Computed values

Calculations on GaTeI (Pnnm) with r2SCAN+rVV10 yield a volume of 35 Å³ per atom. Calculations on RbScO2 (R-3m, rhombohedral) with r2SCAN yield a highest vibration at Γ, without the longitudinal shift of 526 cm⁻¹, a strongest Raman line between 120 and 400 cm⁻¹ of 365 cm⁻¹, a scattering efficiency of the strongest Raman line between 120 and 400 cm⁻¹ of 111.0 10⁻⁹ per cm and steradian, a scattering efficiency of all the Raman lines between 120 and 400 cm⁻¹, longitudinal ones aside of 111.0 10⁻⁹ per cm and steradian and a share of the strongest Raman line between 120 and 400 cm⁻¹ in the spectrum's area of 89 %. Calculations on PbSn (P4/mmm, tetragonal) with r2SCAN+rVV10 yield a magnetic moment of 0.0 μB per atom. With r2SCAN, we obtain for MgCuAl2 (Cmcm) a share of sunlight that a flat surface absorbs of 31 %, a plasmonic quality −ε1/ε2 at 532 nm of 0.25, a reflectance at 532 nm of 64 %, a transmittance of daylight through a film 10 nm thick of 13 % and a contrast of the reflectance between polarisations at 532 nm of 12 points. With PBEsol, with HSE06's band energies, we obtain for KLiSe (P4/nmm, tetragonal) (carriers: electrons) an electrons' density-of-states mass on HSE06's bands of 0.29 mₑ. Calculations on BaInSn3 (I4mm) with r2SCAN yield a magnetic moment of 0.0 μB per atom. Calculations on disilver selenide (I41/amd, tetragonal) with HSE06 yield a theoretical band gap of 0.0 eV. In the lab, Ag2Se (P212121) shows a band gap of 0.15 eV. Calculations on Hf2Ta5Ga (P4/mmm, tetragonal) with r2SCAN yield a magnetic moment of 0.0 μB per atom. With r2SCAN+rVV10, we obtain for PbLu2O2 (I4/mmm) a least plasma energy over polarisations of 0.56 eV, a share of sunlight that a flat surface absorbs of 42 %, a plasmonic quality −ε1/ε2 at 633 nm of 1.10, a reflectance at 633 nm of 67 %, a transmittance of daylight through a film 10 nm thick of 94 % and a contrast of the reflectance between polarisations at 633 nm of 65 points. Calculations on CsHfS2 (R-3m) (wavelength: 633, thickness: 10) with PBE, for the best-conducting or the mean polarisation yield a photon energy at which transitions between bands give an ε2 of 1 for the best-conducting or the mean polarisation of 1.12 eV. Calculations on ThBeB (P63/mmc, hexagonal) with r2SCAN yield a formation energy of -0.2 eV per atom. Calculations on ScSCl (Pmmn, orthorhombic) with r2SCAN+rVV10 yield a magnetic moment of 0.0 μB per atom. With PBEsol, we obtain for WB2O6 (Cm, monoclinic) a theoretical band gap of 2.9 eV. With r2SCAN, we obtain for strontium pyroniobate (P21, monoclinic) a magnetic moment of 0.0 μB per atom. With r2SCAN, we obtain for caesium arsenate (R3m, rhombohedral) a formation energy of -1.8 eV per atom. Measurements on Cs3AsO4 (phase not stated) find a formation enthalpy of -1668.5 kJ/mol, or -2.1616 eV/atom (298.15 K). Calculations on Ca3Sc2Ge3O12 (Ia-3d) with r2SCAN yield a density of 4.21 g/cm³, an energy above competing phases of -67 meV/atom and a cohesive energy of 5.94 eV/atom.